compound & symmetry & system & method & remark & result & experiment \\
\hline
VS₂ & P6₃mc, hexagonal & - & rVV10 & - & wavenumber of the lowest-lying optical phonon at the Brillouin zone centre (negative if imaginary) 30.85 cm-1 & - \\
Rb₂AuH & R-3m, rhombohedral & - & WC & - & reciprocal of the direction-averaged inverse hole effective mass 0.528 m_e; modulus of rigidity (Hill average) 4.89 GPa; Hill-averaged Young's modulus 13.08 GPa; C11 16.23 GPa; C12 9.82 GPa & - \\
ordered Mg₀.₅Cd₀.₅S₀.₅Se₀.₅ & Pmm2, orthorhombic & pressurized to 1 GPa & DFT (r2SCAN) & - & first-shell Mg bond distance (max.) 2.543 angstrom; (V − V_0)/V_0 -1.711 % & - \\
zinc-blende Si₀.₅Ge₀.₅ & - & +1.5% (111) biaxial strain & SevenNet-l3i5 (machine-learned potential) & - & total energy per atom referenced to zero strain 4.596 meV/atom; half-trace of the in-plane stress tensor (compression negative) 2.196 GPa & - \\
Cs2PbBrI3 & Immm & +1.6% biaxial strain in the (001) plane & SevenNet-l3i5+D3(BJ) (machine-learned potential) & - & volume 51.8 Å³/atom & - \\
CsYSeTe & R3m, rhombohedral & - & PET-OMat-S (machine-learned potential) & - & wavenumber of the lowest-lying optical phonon at the Brillouin zone centre (negative if imaginary) 50.77 cm-1 & - \\
TlCd₂BO₃BrCl & R3, rhombohedral & - & MACE-MPA-0 (machine-learned potential) & without LO-TO splitting & highest phonon wavenumber at q = 0 (without LO–TO splitting) 1203 cm-1 & - \\
wurtzite MgSe & - & +1.5% (11-20) biaxial strain & BEEF-vdW & - & theoretical direct gap E_g,dir 2.571 eV & unstrained MgSe (zinc blende, F-43m): band gap 4.05 eV (300 K) \\
rock-salt InN & Fm-3m & -1.6% biaxial strain in the (110) plane & optB88-vdW & - & density of states N(E) averaged over approximately E_F ± 0.2 eV 0.075 states/eV per atom; total energy per atom referenced to zero strain 7.114 meV/atom; half-trace of the in-plane stress tensor (compression negative) -5.514 GPa & - \\
In₂BP₃ & I-4m2, tetragonal & - & PET-OMAD-S (machine-learned potential) & - & bulk modulus 85 GPa & - \\
Cs4Rb2PAs & P-6m2 & - & PET-OMAD-S (machine-learned potential) & - & bulk modulus 11 GPa & - \\
MnPbSeTe & P4mm, tetragonal & - & TM & not the ground state; doubtful: it includes the strain energy of another functional's geometry & formation energy per atom -0.25 eV per atom & - \\
V₅Al & Cmmm, orthorhombic & pressurized to 10 GPa & HISS & without LO-TO splitting & highest phonon wavenumber at q = 0 (without LO–TO splitting) 428 cm-1 & - \\
CsNCO & R3m, rhombohedral & - & DFT (r2SCAN) & - & electron effective mass m* 0.61 m_e & - \\
Mn₂NiMoO₆ & R3, rhombohedral & - & MACE-MPA-0 (machine-learned potential) & - & volume 11.4 Å³/atom & - \\
Ni2AuCu & P4/mmm & - & TPSS & - & density of states N(E) averaged over approximately E_F ± 0.2 eV 1.006 states/eV per atom; average v_F 3.097 10⁵ m/s; spin polarisation in the vicinity of the Fermi level -59.00 %; largest local magnetic moment (spin contribution) 0.383 Bohr magnetons & - \\
ordered GaAlTe₂.₅Se₀.₅ & Cm, monoclinic & - & r²SCAN+D4 & doubtful: it includes the strain energy of another functional's geometry & mixing enthalpy with respect to Cmc21 GaAlSe₃ and Cmc21 GaAlTe₃ 13.25 meV/atom & - \\
Ti₃Pt & Pm-3n, cubic & -1% (111) biaxial strain & HSEsol+SOC & - & theoretical band gap 0.00 eV & unstrained Ti3Pt (A15, Pm-3n): band gap 0 eV (a metal, no gap) \\
SnGeO4 & I-4m2 & -2.4% biaxial strain in the (001) plane, other dimensions held & G0W0+BSE & - & refractive index at 589 nm including excitonic effects 1.883 & - \\
Hf₄CN₃ & Pmmm, orthorhombic & - & optB88-vdW & - & volume 11.9 Å³/atom & - \\
Ta4CN3 & P2/m & - & MACE-MPA-0 (machine-learned potential) & - & wavenumber of the lowest-lying optical phonon at the Brillouin zone centre (negative if imaginary) 102.7 cm-1 & - \\
BeZn₄S₃Te₂ & R3m, rhombohedral & -1% (10-10) biaxial strain & r²SCAN+D3(BJ)-ATM & - & total energy per atom referenced to zero strain 1.662 meV/atom; half-trace of the in-plane stress tensor (compression negative) -1.230 GPa & - \\
rutile-type CaBr2 & P42/mnm & - & hybrid DFT (HSE06) & - & volume 34.2 Å³/atom & CaBr2 (Pnnm): volume 32.74 Å³/atom (diffraction) \\
YZnPS & R-3m, rhombohedral & - & HLE17 & - & reciprocal of the direction-averaged inverse hole effective mass 1.032 m_e & - \\
MgHfF₆ & Fm-3m, cubic & - & DFT (LDA) & - & volume 15.1 Å³/atom & - \\
HfCuP & P-6m2 & - & hybrid DFT (HSE06) & - & C33 234.5 GPa; C44 112.1 GPa; Poisson's ratio (Hill) 0.282; longitudinal sound speed in the polycrystalline material 5.281 km s⁻¹; speed of sound (shear waves, polycrystal) 2.908 km s⁻¹; Debye temperature from elastic constants 392.9 K & - \\
Ni₃WB₄ & Cm, monoclinic & - & DFT (r2SCAN) & - & volume 8.7 Å³/atom & - \\
Ga2BN2P & Imm2 & - & DFT (r2SCAN) & without LO-TO splitting & highest phonon wavenumber at q = 0 (without LO–TO splitting) 812 cm-1 & - \\
thortveitite (Sc2Si2O7) & C2/m & -2.4% biaxial strain in the (001) plane & DD-r²SCANH & - & theoretical band gap 8.15 eV & - \\
Mn₂N & P6₃/mmc, hexagonal & - & DFT (LDA) & - & wavenumber of the lowest-lying optical phonon at the Brillouin zone centre (negative if imaginary) 174.0 cm-1 & - \\
ZrMoS₄ & Pmmn, orthorhombic & - & hybrid DFT (HSE06) & doubtful & theoretical band gap 0.26 eV & - \\
MoCo₈ & I4/mmm, tetragonal & - & DFT (PBEsol) & - & formation energy per atom 0.04 eV per atom & - \\